First-principles data

r²SCAN gives the AgLuTe₂(100) surface [P4̄2₁m] (13.7 Å film) a CBM depth below vacuum of 4.5 eV.
r²SCAN+D3(BJ) gives the TaLaN₂O(010) surface [Pmc2₁] (11.3 Å film) a CBM depth below vacuum of 3.4 eV.
GGA-PBEsol predicts that the Zr₂MgN₃(001) surface [Pnma] (4.8 Å film) has a DOS near EF (about ±0.2 eV) of 0.329 states/eV per atom.
r²SCAN gives the GaPd₂Y₂(101) surface [P4/mbm] (11.5 Å film) a calculated bandgap energy of 0.0 eV.
HSE gives the CuPd₂La₂(100) surface [Immm] (6.8 Å film) a work function Φ of 3.0 eV.
As measured, undoped GaTaO4 (P2/c) has a band gap of 4.61 eV (powder, diffuse reflectance). GGA-PBEsol gives a substitutional La impurity at the Ta site in wolframite-type gallium orthotantalate (1 in 8) a calculated largest gap near EF of 3.417 eV and a calculated electronic gap between occupied and empty levels of 0.025 eV.
LDA+U predicts that Gd substituting for Ta (site 2 of 2) in 6R-TaSe2 [R3m] (1 in 8) has a DOS near EF (about ±0.4 eV) of 0.516 states/eV per atom, a spin polarisation in the vicinity of the Fermi level of 3.12 %, a total spin magnetic moment of the cell of 7.238 Bohr magnetons and a largest single-site spin moment (m_max) of 6.913 Bohr magnetons.
HSE12s predicts that a neutral missing O atom (10-fold site) in PuSrO₄ [R3̄m] (24-atom cell) has a total spin magnetic moment of the cell of 10 Bohr magnetons and a largest single-site spin moment (m_max) of 2.755 Bohr magnetons.
r²SCAN+D3(BJ)-ATM gives the AlGaPd(100) surface [I4mm] (10.0 Å film) an E_surf of 1.3 J/m².
r²SCAN+SOC predicts that Hg substituting for In (2-fold site) in IrIn3 [P42/mnm] (1 in 24) has a DOS near EF (about ±0.4 eV) of 0.315 states/eV per atom.
HSE predicts that a thin (110)-oriented layer of RhIrW₂ (about 8 Å thick, with Ni for the outermost Rh) has a calculated bandgap energy of 0.0 eV.
r²SCAN gives a substitutional Cd impurity at the Au site in AuPd₂ [I4/mmm] (1 in 9) a substitutional energy of -1.0 eV.
LDA predicts that the GaNb(101) surface [I4₁/amd] (10.7 Å film) (remark: doubtful: it includes the strain energy of another functional's geometry) has an E_surf of 2.7 J/m².
rVV10 gives TaSn2SSe5 [P3m1] a DOS near EF (about ±0.4 eV) of 0.285 states/eV per atom.
HSE gives a substitutional P impurity at the Mg site in calcium titanate-type magnesium aluminium oxide (16.7% P) a lattice parameter a of 2.782 Å, a cell parameter along the b axis of 9.205 Å, a lattice parameter c of 9.530 Å, a ⟨d⟩ from the doped site to its 6 NNs of 2.291 Å and a relative change in volume per atom of 2.684 %.
r²SCAN+rVV10 gives ordered Sc₄.₅Al₁.₅N [P3̄m1] a DOS near EF (about ±0.4 eV) of 0.761 states/eV per atom.